formula; space group; system; experiment; theory; remark; result
CoAu; P4/mmm; (110) surface, 3.9 Å thick layer; -; DFT-r2SCAN; doubtful: it includes the strain energy of another functional's geometry; γ_surf 1.35 J/m2
ScZnAlO4; R3m; (11-20) surface, 4.8 Å thick layer; -; DFT-r2SCAN; -; electron affinity χ 2.54 eV
WMo3N4; P-3m1; neutral Mo_{W} center, 32 atoms/cell; -; DFT-PBE; -; average DOS within approximately ±0.4 eV of the Fermi level 0.418 states/eV per atom
HfGeO4; Cmmm; (100) surface, 13.0 Å thick layer; -; DFT-PBEsol; -; electron affinity χ 6.81 eV
Ni3TeP3Cl3; R3; sheet, 2 layers; -; DFT (LDA); -; average DOS within approximately ±0.2 eV of the Fermi level 0.610 states/eV per atom
thenardite (Na2SO4); Fddd; (001) surface, 9.4 Å thick layer; -; HSE06@PBE; -; calculated E_g (direct) 6.410 eV
rock-salt LiCl; Fm-3m; Pb substituting for Li, 1 in 16; -; DFT-PBEsol; -; "net spin magnetic moment per cell 1 Bohr magnetons; max. atomic spin moment m_s 0.227 Bohr magnetons"
Ga5P2N2As; Cm; -; -; DFT (LDA); doubtful: it includes the strain energy of another functional's geometry; formation energy from the elements -0.33 eV atom⁻¹
InGaSe2; Cm; sheet, 2 layers; -; HSE06@PBE; -; calculated energy gap 1.95 eV
Pb6S5Se; P-3m1; (10-10) surface, 3.6 Å thick layer; -; HSE06@PBE; -; electron affinity χ 3.46 eV
α-Ta2C; -; -; volume = 13.77 Å³/atom (293 K, diffraction); DFT-PBEsol; -; cell volume per atom 13.6 A^3/atom
Ag2Se; Cmcm; (010) surface, 11.6 Å thick layer; -; DFT-PBE; -; IP 5.13 eV
CdHgS2; Pca21; (100) surface, 7.2 Å film; -; DFT (LDA); -; electron affinity χ 4.85 eV
CsCu2I3; Cmcm; -; -; RPBE+D3; -; "calculated max. energy gap near E_F 2.235 eV; calculated E_gap (HOMO-LUMO) 2.235 eV"
PtCdPb; P4/nmm; -; -; DFT-PBE; -; cell volume per atom 24.3 A^3/atom
LiAg2; P2/m; -; -; DFT-r2SCAN; -; average DOS within approximately ±0.4 eV of the Fermi level 0.252 states/eV per atom